First-principles data

When Cs2Sb3As3Te (P-1) is calculated with r²SCAN+rVV10, the volume is 39 Å³/atom.

We ran r²SCAN+D4 on Ta4Bi2P3 (P6_3/mmc) and found that its volume is 20 Å³/atom.

We ran r2SCAN on TiWSbAs3 (C2/m) and found that its volume is 19 Å³/atom.

We ran r²SCAN+rVV10 on ZrPt2Sn3 (Pn-3m) and found that its volume is 22 Å³/atom.

When CdGeN2 (cadmium germanium nitride) (Pna2_1) is calculated with r²SCANh, the volume is 13 Å³/atom.

When W15Ga (Pm-3m) is calculated with r2SCAN, the volume is 16 Å³/atom.

When GdGe26Si26Sb (R3m) is calculated with r2SCAN, the volume is 22 Å³/atom.

When Ta3Re2 (I4/mmm) is calculated with PBEsol, the volume is 16 Å³/atom.

When MnBr2 (manganese(II) bromide) (P-3m1) is calculated with r²SCAN+rVV10, the volume is 27 Å³/atom.

Measurements on Cu2ZnSiS4 (Pmn21) find a volume of 18.26 Å³/atom (296 K, diffraction). When Cu2ZnSiS4 (copper zinc silicon sulfide) (P2_1/c) (spin polarization neglected) is calculated with HSE06, the volume is 19 Å³/atom.

When Bi2Hf35Sn11O96 (P2) is calculated with r2SCAN, the volume is 12 Å³/atom.

Measurements on CaTa4O11 (P6322) find a volume of 12.81 Å³/atom (diffraction). We ran r2SCAN on calciotantite (CaTa4O11) and found that its volume is 13 Å³/atom.

When Li2Be2O3 (Cmc21) is calculated with r2SCAN, the volume is 7 Å³/atom.

When ordered Sc0.2Al0.8N (R3m) is calculated with r2SCAN, the volume is 11 Å³/atom.

When HfZr3Fe6Al2 (P3m1) is calculated with r2SCAN, the volume is 15 Å³/atom.

When Rb2SnNb4B8O24 (P1) is calculated with r2SCAN, the volume is 14 Å³/atom.